First-principles data

Within MACE-MPA-0 (machine-learned potential), InGaAl2Sb4 (space group P3m1, #156) (P3m1 order with 30% unlike pairs) is found to have a heat of formation of -0.15 eV atom⁻¹.
Within HSE06, In8P7As (space group Cm, #8) is found to have a calculated band gap of 1.26 eV.
CaZnO2 (space group P-4m2, #115) was studied in rigid-ion Morse (force field) (remark: doubtful: it relaxed to a cell whose proportions differ from the given one's by over 8%), where its B_0 equals 105 GPa.
Si2CGe (space group R3m, #160) (-1.6% biaxial strain in the (0001) plane) was studied in GFN1-xTB (tight binding), where its mean atomic volume equals 16.2 Å^3/atom.
Within PBEsol, HfTiO2S2 (space group Cmmm, #65) (at 16 GPa) is found to have a lattice constant a of 6.477 angstrom, a b-axis lattice constant of 8.389 angstrom, a lattice parameter c of 3.055 angstrom, a mass density of 6.452 g/cm3 and a mean nearest-neighbour (NN) spacing of 2.087 angstrom.
InAlAsBi (space group Pm, #6) was studied in PBE, where its Voigt–Reuss–Hill shear modulus equals 21.69 GPa, its Hill Young's modulus E_H equals 55.71 GPa, its VRH Poisson's ratio equals 0.284, its polycrystalline P-wave velocity equals 3.558 km s⁻¹, its shear sound speed (polycrystalline) equals 1.954 km s⁻¹ and its Debye temperature Θ_D from the average sound velocity equals 206.2 K.
Within LDA, V2Al5 (space group P4/mbm) (-1% uniaxial strain along [100]) is found to have a density of states N(E) averaged over approximately E_F ± 0.4 eV of 0.597 states/eV per atom.
Within LDA, Ta2Nb3P5 (space group R-3m, #166) is found to have a density of states N(E) averaged over approximately E_F ± 0.2 eV of 0.689 states/eV per atom.
Within r2SCAN, In2PSb (space group R3m, #160) (at 8 GPa) is found to have a mean atomic volume of 27.0 Å^3/atom.
PbGe3Si2N8 (space group C2, #5) was studied in PET-MAD-S 1.6 (machine-learned potential), where its heat of formation equals -0.22 eV atom⁻¹.
Within LDA, Pt2Se3Te (space group P-3m1) is found to have a density of states N(E) averaged over approximately E_F ± 0.4 eV of 0.335 states/eV per atom.
Within PBEsol, AuCu5I6 (space group P3m1, #156) (+2% biaxial strain in the (11-20) plane) (remark: doubtful) is found to have an energy relative to the unstrained structure of 4.531 meV atom⁻¹.
Within r2SCAN, a sheet of GeSb2STe3 (-1.5% uniaxial strain in its plane, at right angles to a shortest lattice vector) (remark: doubtful) is found to have a d_min(S–first shell) of 2.601 angstrom and a largest S–ligand distance in the first coordination shell of 2.747 angstrom.
Within PBEsol, ScN (space group Fm-3m) (-1% uniaxial strain along [111]) is found to have a mean atomic volume of 11.1 Å^3/atom. As measured, unstrained ScN (Fm-3m) has a volume of 11.39 Å³/atom (diffraction).
SrSn2As2 (space group R-3m, #166) (+1.6% biaxial strain in the (0001) plane, other dimensions held) was studied in PBEsol, where its mean nearest-neighbour (NN) spacing equals 2.882 angstrom, its d_min(Sn–first shell) equals 2.817 angstrom and its largest Sn–ligand distance in the first coordination shell equals 2.817 angstrom.
Within MS2, LuYAl2O6 (space group R32, #155) is found to have a calculated direct band gap of 5.624 eV.
InGa2As2P (space group P3m1, #156) was studied in PBEsol, where its heat of formation equals -0.24 eV atom⁻¹.
TaNbO5 (space group Pmm2, #25) (-3% uniaxial strain along [001]) was studied in PBE, where its hole effective mass m_h* harmonically averaged over directions equals 1.956 mₑ, its energy relative to the unstrained structure equals 13.29 meV atom⁻¹ and its applied uniaxial stress (σ > 0 for tension) equals -11.31 GPa.
Within LDA, AgCuCl2 (space group P3m1, #156) (+3.6% biaxial strain in the (0001) plane, other dimensions held) (remark: doubtful: the gap is so narrow that the bands may be inverted) is found to have an average electron effective mass of 0.16 mₑ.
Mn2ZrSnO6 (space group R3, #146) was studied in PBE, where its calculated band gap equals 1.10 eV.
SrSnZr2O6 (space group Pmm2, #25) was studied in PBEsol, where its mean atomic volume equals 14.2 Å^3/atom.
BaSrAsCl (space group P4/mmm, #123) was studied in r2SCAN, where its elastic modulus C44 equals 14.46 GPa, its VRH Poisson's ratio equals 0.242, its polycrystalline P-wave velocity equals 3.984 km s⁻¹, its shear sound speed (polycrystalline) equals 2.324 km s⁻¹ and its Debye temperature Θ_D from the average sound velocity equals 239.2 K.
orthorhombic BaCl2 was studied in PBEsol, where its mean atomic volume equals 28.3 Å^3/atom. In experiments on it, the volume is 29.24 Å³/atom (diffraction).
ZnSiN2 (space group P3m1) was studied in vdW-DF-cx, where its average electron effective mass equals 0.23 mₑ.
Within GW (G0W0 from PBE), YScInN3 (space group P3m1, #156) is found to have a calculated direct band gap of 2.867 eV.
LaYNb2O8 (space group C2, #5) was studied in r²SCAN+rVV10, where its calculated direct band gap equals 4.295 eV.
Within LAK, Ba2ZrPbO6 (space group P4/mmm) (remark: doubtful) is found to have a hole effective mass m_h* harmonically averaged over directions of 1.196 mₑ.
Ni was studied in WC, where its density of states N(E) averaged over approximately E_F ± 0.2 eV equals 1.717 states/eV per atom, its ⟨v_F⟩ equals 2.778 10⁵ m/s, its DOS spin polarization near E_F equals -79.17 % and its largest single-site spin moment (m_max) equals 0.637 μB. Measurements on Ni (Fm-3m) find an ordered moment of 0.6 μB (for Ni, reduced to saturation at 0 K).
high quartz (SiO2) (-1% biaxial strain in the (0001) plane) was studied in PBE, where its (0001) out-of-plane strain equals 1.175 %.
Within r2SCAN, LaAg2 (space group Imma) (+1% biaxial strain in the (010) plane) is found to have a density of states N(E) averaged over approximately E_F ± 0.2 eV of 0.818 states/eV per atom, an energy relative to the unstrained structure of 1.734 meV atom⁻¹ and a mean biaxial stress (tension positive) of 0.983 GPa.
Within SevenNet-0 (machine-learned potential), HfSiC2 (space group P6_3mc, #186) is found to have a mean atomic volume of 12.8 Å^3/atom.
2H-WTe2 (space group P6_3/mmc, #194) was studied in optB88-vdW, where its mean atomic volume equals 26.5 Å^3/atom.